Simulation summary

Crystal; Symmetry; Case; Functional; Remark; Volume [Å³ per atom]; experiment
monoclinic Ga4PSb3; Cm, No. 8; biaxial ε∥ = -2.4%, (001) plane; CHGNet 0.3.0 (machine-learned potential); -; 26.6; -
tetragonal MgRbH2F; P4/mmm, No. 123; under uniaxial strain of +2.25% in the [110] direction; PBEsol; -; 13.7; -
tetragonal La2Mg; I4/mmm, No. 139; -; PBEsol; -; 31.3; -
α-IrV; Cmmm, No. 65; -; MS0; -; 13.4; volume = 13.67 Å³/atom (diffraction)
Mg6AgSn; P4/mmm; -; optB88-vdW; -; 21.2; -
tetragonal Pt5ScSi; P4/mmm, No. 123; -; MACE-MPA-0 (machine-learned potential); -; 15.9; -
CoPdAs; F-43m; -; HSE06; doubtful: a missing or small moment may come from starting with too little spin, or none; 14.5; -
monoclinic V2TiC2N; C2, No. 5; -; PBEsol; doubtful: it relaxed to a cell whose proportions differ from the given one's by over 8%; 9.0; -
fluorite-type SrCl2; Fm-3m; +2.4% biaxial strain in the (111) plane; PBEsol; -; 28.1; unstrained SrCl2 (Fm-3m): volume = 28.30 Å³/atom (diffraction)
cubic CuRh; Pm-3m, No. 221; -; rVV10; -; 13.5; -
HgZnSn2As4; I-4; -; HSE06; -; 26.9; -
tetragonal ZrTe; P4/nmm, No. 129; -; r2SCAN; -; 26.4; ZrTe (P-6m2): volume = 23.68 Å³/atom (diffraction)